compound & symmetry & case & functional & remark & result & measured \\
\hline
MgCdZn3Se5 (11-20) surface & No. 160 & 8.2-Å-thick slab & DFT-PBEsol & - & mean NN distance 2.431 Å; slab thickness between the outermost nuclei 7.013 Å; separation of the closest pair of atoms 2.367 Å & - \\
rhombohedral GeSb2Te4 & - & sheet, layer count 2 & DFT (r2SCAN) & - & E_vac − E_CBM 4.18 eV & - \\
PdNiGeSi (100) surface & No. 31 & 8.4-Å-thick slab & DFT (r2SCAN) & - & workfunction 4.68 eV & - \\
ferroelectric LiNbO3 & R3c & Pb substituting for Li, 1 in 8 & DFT-PBE & - & substitution energy 4.37 eV & - \\
SnGeSeTe & No. 160 & - & DFT (r2SCAN) & - & computed band-gap energy 0.27 eV & - \\
MgZnGe2O6 & R3 & F substituting for O (3-fold site), 1 in 24 & r2SCAN+D3(BJ)-ATM & doubtful: it includes the strain energy of another functional's geometry & substitution energy 1.70 eV & - \\
K3NbO8 & No. 121 & N on the O site (3-fold site), sublattice concentration 1/16 & DFT-PBEsol & - & total magnetization of the cell 1 μB; maximum spin magnetic moment on a single atom 0.305 μB & - \\
LiH2N & No. 70 & - & DFT-PBEsol & - & density ρ 1.235 g/cm3; mean NN distance 1.286 Å; lattice parameter a 6.680 Å; lattice parameter b 7.081 Å; average distance from Li to its 10 nearest neighbors 2.261 Å & LiH2N (tetragonal, I-4): density = 1.18 g/cm³ \\
Ge2SbGaTe5 & P3m1 & neutral Sb vacancy, 36-atom cell & rev-vdW-DF2 & - & average nearest-neighbor outward relaxation at the defect site -0.041 Å; maximum host-atom displacement Δr_max 0.259 Å & - \\
NbP2O7 & No. 205 & Bi on the Nb site, sublattice concentration 1/4 & DFT-PBEsol & - & lattice parameter a 8.381 Å; average distance from the dopant site to its 6 nearest neighbors 2.326 Å; relative variation of the volume per atom 0.974 % & - \\
Co4AgPd3 & No. 166 & - & MACE-MPA-0 (machine-learned potential) & - & Debye temperature Θ_D from the average sound velocity 369.6 K & - \\
CoPtNiAl3 & No. 12 & Ir on the Pt site, sublattice concentration 1/4 & DFT-PBE & - & DOS near E_F (about ±0.4 eV) 0.511 states/eV per atom; spin polarization near E_F -10.08 %; maximum spin magnetic moment on a single atom 0.669 μB & - \\
Mo2Te3S & Cm & - & HSE06@PBE & - & computed band-gap energy 1.02 eV & - \\
rutile IrO2 & - & - & rVV10 & - & DOS near E_F (about ±0.4 eV) 0.473 states/eV per atom & - \\
CoPd2Ni2 & I4mm & - & DFT-PBEsol & - & net spin moment 0.75 Bohr magnetons per atom & - \\
Zn4TeSe3 & P-43m & neutral Se-on-Te antisite, 32-atom cell & DFT-PBE & - & computed width of the largest electronic gap close to E_F 0.942 eV; computed ε(lowest unoccupied) − ε(highest occupied) 0.942 eV & - \\
InScN2 & No. 8 & neutral N self-interstitial, pure-element reservoirs, 36-atom supercell & PET-OMat-S (machine-learned potential) & - & ΔE_f 2.58 eV & - \\
marcasite-type RuSb2 & Pnnm & (100) surface, 12.0 Å film & DFT-PBE & - & mean NN distance 2.603 Å; slab thickness between the outermost nuclei 11.25 Å; separation of the closest pair of atoms 2.559 Å & - \\
Ga5AlN6 & No. 8 & P on the N site (site 3 of 6), sublattice concentration 1/18 & HSE06@PBE & - & computed width of the largest electronic gap close to E_F 2.884 eV; computed ε(lowest unoccupied) − ε(highest occupied) 2.884 eV & - \\
WMoSSe3 & No. 8 & - & PBE+D3(BJ) & - & V/N 19.1 Å3/atom & - \\
TaPt3S8 & - & sheet & WC & doubtful: it includes the strain energy of another functional's geometry & alloy formation energy referenced to the corresponding TaS2 and PtS2 sheets 99.61 meV per atom & - \\
Y2Al3SnSi & No. 8 & - & PET-OMAD-S (machine-learned potential) & - & formation energy per atom -0.50 eV/atom & - \\
NbWMo (001) surface & No. 63 & 6.8-Å-thick slab & DFT-PBE & - & mean NN distance 2.713 Å; slab thickness between the outermost nuclei 4.534 Å; separation of the closest pair of atoms 2.676 Å & - \\
FeB-type LaSi & Pnma & (010) surface, 8.0 Å film & WC & - & computed band-gap energy 0.00 eV & bulk LaSi (Pnma): band gap = 0 eV (a metal, no gap) \\